Simulation summary

Crystal  Space group  Case  Functional  Remark  Result  observed
Mo-Ni compound Mo2Ni  I4/mcm, no. 140  (101) surface, 3.7 Å slab  DFT-PBEsol  -  average DOS within approximately ±0.2 eV of the Fermi level 1.312 states/eV per atom  -
Mo-Pt compound MoPt3  P6_3/mmc, no. 194  -  DFT-PBEsol  -  ΔE_f -0.26 eV atom⁻¹  -
Pt-Ag compound Pt3Ag2  P1, no. 1  neutral missing Ag atom (VAg) (site 3 of 4), 30-atom supercell  DFT-r2SCAN  -  average DOS within approximately ±0.4 eV of the Fermi level 0.834 states/eV per atom  -
Ti3TeSe2  C2/m, no. 12  -  DFT (LDA)  doubtful: it includes the strain energy of another functional's geometry  mixing enthalpy with respect to P4/nmm TiTe and P4/nmm TiSe 10.84 meV/atom  -
Hf-Ru-Ga compound Hf6RuGa2  P-62m, no. 189  Cd incorporated on the Ga sublattice (CdGa), 1 of 6 replaced  HSE12s  -  average DOS within approximately ±0.4 eV of the Fermi level 0.835 states/eV per atom  -
Sr-Cu compound SrCu3  R-3m, no. 166  -  LDA (VWN)  -  average DOS within approximately ±0.2 eV of the Fermi level 0.402 states/eV per atom; mean Fermi velocity ⟨v_F⟩ 6.476 10⁵ m/s  -
Mg2HgSe3 (magnesium mercury selenide)  Cc, no. 9  Ag incorporated on the Hg sublattice (AgHg), 1 of 6 replaced  DFT-r2SCAN  -  theoretical width of the largest electronic gap close to E_F 1.677 eV; theoretical highest occupied to lowest unoccupied eigenvalue gap 0.000 eV  -
Sn6SiO8  I-4m2, no. 119  W incorporated on the Sn sublattice (WSn), 1 of 12 replaced  DFT-PBEsol  doubtful: the moment doesn't fit the electron count, so bands are partly filled on this k-mesh  cell spin magnetic moment 2.888 Bohr magnetons; largest single-site spin moment (m_max) 0.971 Bohr magnetons  -
HfW2TiO8 (hafnium tungsten titanium oxide)  Imm2, no. 44  N incorporated on the O sublattice (NO) (site 1 of 4), dopant: N, 12.5%  r2SCAN+D3(BJ)  -  average DOS within approximately ±0.4 eV of the Fermi level 0.530 states/eV per atom  -
ScZnRhO4 (scandium zinc rhodium oxide)  Imma, no. 74  Pb incorporated on the Rh sublattice (PbRh), 1 of 4 replaced  DD-RSH-CAM  -  theoretical width of the largest electronic gap close to E_F 1.111 eV; theoretical highest occupied to lowest unoccupied eigenvalue gap 1.111 eV; cell spin magnetic moment 1 Bohr magnetons; largest single-site spin moment (m_max) 0.198 Bohr magnetons  -
V3TiC2Ge2  P3m1, no. 156  neutral missing vanadium atom (Va_V) (site 3 of 3), 32-atom supercell, referenced to the pure elements  r2SCAN+D3(BJ)-ATM  -  formation enthalpy 3.40 eV  -
CaRuSn  P4/nmm  (100) surface, 9.0 Å film  DFT-PBEsol  -  work function 3.67 eV  -
RuO2  Pa-3  -  DFT-HSE06  -  average DOS within approximately ±0.4 eV of the Fermi level 0.297 states/eV per atom  -
CaHI  -  sheet  DFT-PBEsol  -  EA 2.71 eV  -
RbSO4F  P-1, no. 2  Cl incorporated on the O sublattice (ClO) (site 4 of 4), 1 of 16 replaced  DFT-PBEsol  -  cell spin magnetic moment 1 Bohr magnetons; largest single-site spin moment (m_max) 0.464 Bohr magnetons  -
HfCu2Se2S  P2_1/m, no. 11  -  B1WC  doubtful: it includes the strain energy of another functional's geometry  mixing enthalpy with respect to P21/m Cu2HfS3 and P21/m Cu2HfSe3 -4.312 meV/atom  -
A15 PdV3  Pm-3n, no. 223  Mo incorporated on the vanadium sublattice (Mo_V), dopant: Mo, 16.7%  DFT-PBEsol  -  average DOS within approximately ±0.4 eV of the Fermi level 1.284 states/eV per atom  -
AgF2  Pbcn  (010) surface, 10.6 Å film  AM05  -  theoretical E_g 0.00 eV  bulk AgF2 (alpha-AgF2, Pbca): band gap 2.2 eV (ceramic, spectroscopic ellipsometry)
AgKCO3  Pcca, no. 54  Ge incorporated on the C sublattice (GeC), dopant: Ge, 12.5%  DFT-r2SCAN  -  lattice parameter a 5.712 Å; cell length b 10.44 Å; unit cell dimension c 5.920 Å; average distance from the dopant site to its 3 nearest neighbors 1.714 Å; per-atom volume change ΔV/V_0 2.474 %  -
VCr3  Cmcm  (110) surface, 9.3 Å film  DFT (LDA)  -  work function 4.01 eV  -
Mg3Cd3Zn2S8  P-4  Li substituting for Mg (site 1 of 2), 1 in 6  DFT-PBEsol  -  theoretical width of the largest electronic gap close to E_F 2.042 eV; theoretical highest occupied to lowest unoccupied eigenvalue gap 0.000 eV  -
Ba2ScPbO6 (barium scandium lead oxide)  Fm-3m, no. 225  neutral Sc antisite on the Ba site (ScBa), 30-atom supercell  DFT-HSE06  -  average DOS within approximately ±0.4 eV of the Fermi level 0.546 states/eV per atom  -
PuBr3 (plutonium bromide)  Cmcm, no. 63  -  rVV10+SOC  -  largest single-site spin moment (m_max) 4.729 Bohr magnetons; largest orbital moment magnitude on any atom 2.983 Bohr magnetons  -
Hf-Ir-Au-Al compound Hf3IrAu2Al3  P-62m, no. 189  (10-10) surface, 17.3 Å slab  r2SCAN+SOC  -  average DOS within approximately ±0.2 eV of the Fermi level 0.460 states/eV per atom  -